First-principles data

PET-MAD-S 1.6 (machine-learned potential) run on BaSrPt2Ge6 (Amm2), -0.5% uniaxial strain along [001] finished: volume = 21.1 Å³ per atom
DFT (PBEsol) run on TiRhAs (titanium rhodium arsenide) (F-43m), under uniaxial strain of +2% in the [111] direction finished: calculated bandgap = 0.75 eV
DFT (PBEsol) run on Pb2SeS3 (Fmm2) finished: volume = 23.8 Å³ per atom
BLYP run on TiGeO4 (Cmmm), -0.75% uniaxial strain along [001] finished: strain energy Es = 0.680 meV atom⁻¹, σ (uniaxial, tension positive) = -2.755 GPa
M11 run on Mg2CdHgTe4 (magnesium cadmium mercury telluride) (P3m1) finished: calculated bandgap = 5.35 eV
rVV10 run on PdPtTe3S (P3m1) finished: softest optical mode frequency at q = 0 (negative if unstable) = 36.84 cm^-1
RPA@r2SCAN run on SrPtH2 (strontium platinum hydride) (R-3m) finished: ΔEf = -0.60 eV atom⁻¹
hybrid DFT (HSE06) run on ScCoPdIn (F-43m) finished: bulk elastic modulus = 112 GPa
DFT (r2SCAN) run on Sc-Pt-Cu compound Sc3PtCu2 (P2/m) finished: volume = 17.2 Å³ per atom
DFT (PBEsol) run on ordered ZnS0.75Se0.25 (P-4m2), at 16 GPa finished: static εr = 8.1
hybrid DFT (HSE06) run on Cd6SnO8 (cadmium tin oxide) (Fm-3m) finished: calculated bandgap = 1.44 eV
DFT (r2SCAN) run on ScPd2Zn3 (P6/mmm) finished: calculated bandgap = 0.00 eV
HISS run on La3Te2S (P-3m1), at 4 GPa finished: density of electronic states g(E) within roughly 0.2 eV on either side of the Fermi level = 0.486 states/eV per atom
r2SCAN+rVV10 run on VTe2 (R3m) finished: volume = 26.0 Å³ per atom; vs measured: VTe2 (C2/m): volume = 24.47 Å³/atom (diffraction)
MACE-MPA-0+D3(BJ) (machine-learned potential) run on In2Ga5As7 (indium gallium arsenide) (R3m) finished: c44 = 23.72 GPa, Poisson's ratio (Hill) = 0.312, hardness (Vickers, empirical estimate) = 4.197 GPa, isotropic aggregate VP = 4.364 km/s, transverse acoustic velocity vT in polycrystalline form = 2.281 km/s, θD from the mean sound velocity = 261.7 K
hybrid DFT (HSE06) run on Ba-Sr-Zn compound Ba2SrZn (P4mm) finished: c13 = 6.93 GPa, c33 = 22.33 GPa, c44 = 7.41 GPa, Poisson's ratio (Hill) = 0.223, isotropic aggregate VP = 2.592 km/s, transverse acoustic velocity vT in polycrystalline form = 1.547 km/s
r2SCAN+rVV10 run on VPt2Se4Te2 (C2/m) finished: softest optical mode frequency at q = 0 (negative if unstable) = -63.03 cm^-1
PBEsol+D3(BJ) run on Ga2AlN3 (gallium aluminum nitride) (I-4m2), at 10 GPa finished: calculated smallest direct gap = 2.805 eV; vs measured: Ga2AlN3 (alloy, P63mc): band gap = 4.09 eV (film, photoluminescence peak)
DFT (PBEsol) run on Ti3Ta3Si4 (titanium tantalum silicide) (Amm2) finished: softest optical mode frequency at q = 0 (negative if unstable) = 89.35 cm^-1, e-ph coupling constant = 0.224, 300 K electron mean free path = 10.83 nm
PBE0 run on Li2ClI (I-42d), +3% biaxial strain in the (001) plane, other dimensions held finished: calculated smallest direct gap = 6.019 eV
rev-vdW-DF2 run on InWN3 (indium tungsten nitride) (P21/m) finished: directionally averaged hole effective mass (harmonic mean) = 1.710 m₀
DFT (r2SCAN) run on Ti-Mo compound Ti3Mo5 (Amm2) finished: density of electronic states g(E) within roughly 0.2 eV on either side of the Fermi level = 1.097 states/eV per atom
hybrid DFT (HSE06) run on Ca2LaS3 (calcium lanthanum sulfide) (P-3m1) (remark: without LO-TO splitting) finished: highest phonon wavenumber at q = 0 (without LO–TO splitting) = 306 cm^-1
DFT (r2SCAN) run on Y2Ag4GaSi3 (yttrium silver gallium silicide) (Amm2) finished: mean Ga–neighbor distance (5 nearest neighbors) = 2.553 Å